## GaAl$_{3}$K$_{2}$Rb$_{2}$H$_{16}$ (C2/m, no. 12)
GGA-PBEsol results
theoretical density: 2.430 g cm⁻³
average nearest-neighbor distance ⟨d$_{NN}$⟩: 1.896 Å
lattice parameter a: 10.16 Å
b lattice parameter: 11.01 Å
c: 7.167 Å
conventional unit cell angle β: 134.8 deg

## Nb$_{6}$AsP$_{5}$ (Imm2, no. 44), (010) surface, 10.1 Å film
GGA-PBEsol results
work function φ: 4.6 eV

## Cs$_{2}$SiAs$_{2}$ (Ibam, no. 72), Sn incorporated on the As sublattice (Sn$_{As}$), 25% Sn
GGA-PBE results
remark: doubtful: the moment doesn't fit the electron count, so bands are partly filled on this k-mesh
total spin moment m$_{s}$ of the cell: 0.892 μB
maximum spin magnetic moment on a single atom: 0.322 μB

## TaBiS$_{4}$ (Cm, no. 8)
r²SCAN+D3(BJ) results
lattice parameter a: 12.31 Å
b lattice parameter: 3.515 Å
c: 6.587 Å

## GaInPSb (P3m1, no. 156), neutral interstitial O (O$_{i}$), 36-atom cell, from the pure elements
GGA-PBE results
energy of formation: -2.4 eV

## bcc elemental chromium
r²SCAN results
V/N: 11 Å^3/atom
experimental value: volume = 11.99 Å³/atom (diffraction)

## ilmenite-type zinc metagermanate (R-3, no. 148), Si incorporated on the Ge sublattice (Si$_{Ge}$), 1 in 8
GGA-PBEsol results
lattice parameter a: 4.955 Å
c: 13.82 Å
avg. dopant–NN distance (6 neighbors): 1.810 Å
relative variation of the volume per atom: -1.104 %

## BeCl$_{2}$ (beryllium dichloride) (P-3m1, no. 164), two-dimensional structure, 3 layers
PBEsol+D3(BJ) results
EA: 1.8 eV

## LaTaO$_{4}$ (lanthanum orthotantalate) (Cmc2$_{1}$, no. 36), (010) surface, 7.3 Å film
GGA-PBE results
computed band gap: 3.2 eV

## TaScSrBaO$_{6}$ (F-43m, no. 216)
GGA-PBEsol results
conduction-band effective mass: 0.54 m0

## In (indium metal) (Cmce, no. 64), (001) surface, 7.6 Å film
GGA-PBEsol results
remark: doubtful
near-Fermi-level density of states (DOS, window half-width ≈ 0.2 eV): 0.443 states/eV per atom

## NbTaC$_{2}$, film, in (10-10) orientation,, about 8 Å thick, with Ge for the outermost C
r²SCAN results
work function φ: 5.2 eV